crystal  symmetry  case  method  remark  result  experiment
tetragonal Ba$_4$SbBiO  I4mm, #107  -  PET-OMAD-S (machine-learned potential)  without LO-TO splitting  ω$_{max}$(Γ) 250 cm^-1  -
monoclinic Ta$_2$Nb$_7$  C2/m, #12  -  DFT-PBEsol  -  lowest optical-branch frequency at the BZ center (negative for an imaginary mode) 79.22 cm^-1  -
tetragonal LiFeBr$_4$  I-4, #82  -  SevenNet-0 (machine-learned potential)  -  ΔH$_f$ -1.00 eV/atom  -
cubic MgHfPd$_2$  Fm-3m, #225  +3% (111) biaxial strain  PBEsol+DMFT  -  maximum dynamically screened moment of a d shell in the paramagnetic state 0.019 μ_B; maximum equal-time d-shell moment 0.711 μ_B; quasiparticle mass enhancement 1/Z 1.007  -
BaGaAlSe4  P4/nbm  -  rVV10  -  lowest optical-branch frequency at the BZ center (negative for an imaginary mode) 29.81 cm^-1  -
CuSiAsS  R3m  -  SevenNet-0 (machine-learned potential)  -  ΔH$_f$ -0.29 eV/atom  -
Ti2NbAu  P4/mmm  on the lattice of Zr2NbAu  DFT-r2SCAN  -  lowest optical-branch frequency at the BZ center (negative for an imaginary mode) 72.45 cm^-1  -
ZnAl2Se4  I-42m  -2% biaxial strain in the (110) plane  HISS  -  calculated direct band gap 3.326 eV; ΔE vs. the undeformed cell 6.925 meV per atom; mean in-plane stress (negative in compression) -2.406 GPa  unstrained ZnAl2Se4 (I-4): band gap = 3.52 eV (13 K, optical energy gap)
beta-magnesium silver antimonide  P4/nmm, #129  -  DFT-HSE06  -  average DOS within approximately ±0.2 eV of the Fermi level 0.103 states/eV per atom  -
K2CaTa2O7  I4/mmm  -  DFT-PBEsol  without LO-TO splitting  ω$_{max}$(Γ) 800 cm^-1  -
tetragonal TaNi$_6$Sn  P4/mmm, #123  -2% (110) biaxial strain  DFT-PBEsol  without LO-TO splitting  ω$_{max}$(Γ) 280 cm^-1  -
tetragonal NaCaBN$_2$  I-4m2, #119  -  RPA@r²SCAN  -  ΔH$_f$ -0.95 eV/atom  -
beta-molybdenum diboride  R-3m, #166  -  DFT-HSE06  -  average volume per atom 9.0 Å3/atom  MoB2 (P6/mmm): volume = 8.36 Å³/atom (diffraction)
orthorhombic Ge$_2$STe  Pmn2$_1$, #31  -  DFT (LDA)  -  lowest optical-branch frequency at the BZ center (negative for an imaginary mode) 35.42 cm^-1  -
MoN  P63/mmc  -  HISS  -  average DOS within approximately ±0.2 eV of the Fermi level 0.245 states/eV per atom  -
hexagonal MgNi$_2$Zn$_3$  P6/mmm, #191  lattice parameters set to MgPd$_2$Zn$_3$ values  r²SCAN+rVV10  -  average DOS within approximately ±0.2 eV of the Fermi level 0.431 states/eV per atom; maximum local spin moment 0.000 μ_B  -
orthorhombic niobium disilicide  Cmcm, #63  -1.2% (001) biaxial strain  rVV10  -  average DOS within approximately ±0.2 eV of the Fermi level 0.439 states/eV per atom; ΔE vs. the undeformed cell 3.829 meV per atom; mean in-plane stress (negative in compression) -3.216 GPa  -
tetragonal RuRh$_2$Pt  I-4m2, #119  uniaxial strain ∥ [001]: +1.5%, transverse dimensions constant  DFT-r2SCAN  -  mean distance to the closest neighbouring atom 2.698 angstrom; minimum distance from Rh to its nearest neighbors 2.698 angstrom; longest Rh bond length in the first coordination shell 2.731 angstrom  -
cubic aluminium nitride  F-43m, #216  uniaxial strain ∥ [110]: -3%, transverse dimensions constant  HSEsol  -  calculated E$_{gap}$ 4.31 eV  unstrained AlN (zincblende, F-43m): band gap = 5.34 eV
bcc sulfur(VI) fluoride  -  under an applied pressure of 4 GPa  rVV10  doubtful: two programs disagree under rVV10  average volume per atom 11.9 Å3/atom  SF6 (C2/m) at ambient pressure: volume = 12.64 Å³/atom (diffraction)
tetragonal AgCuHgGeS$_4$  I-4, #82  -  B3PW91  -  average volume per atom 21.8 Å3/atom  -
monoclinic Cu$_2$ZnIn$_2$S$_5$  Cm, #8  -  DFT-HSE06  -  ΔH$_f$ -0.70 eV/atom  -
rhombohedral TaW$_2$B$_6$  R-3m, #166  uniaxial strain ∥ [11-20]: -1.5%, transverse dimensions constant  mBEEF  -  calculated E$_{gap}$ 0.00 eV  -
trigonal HfMoSi$_2$C$_4$  P3m1, #156  +2% (0001) biaxial strain  HSE03  -  ΔE vs. the undeformed cell 12.31 meV per atom; mean in-plane stress (negative in compression) 7.765 GPa  -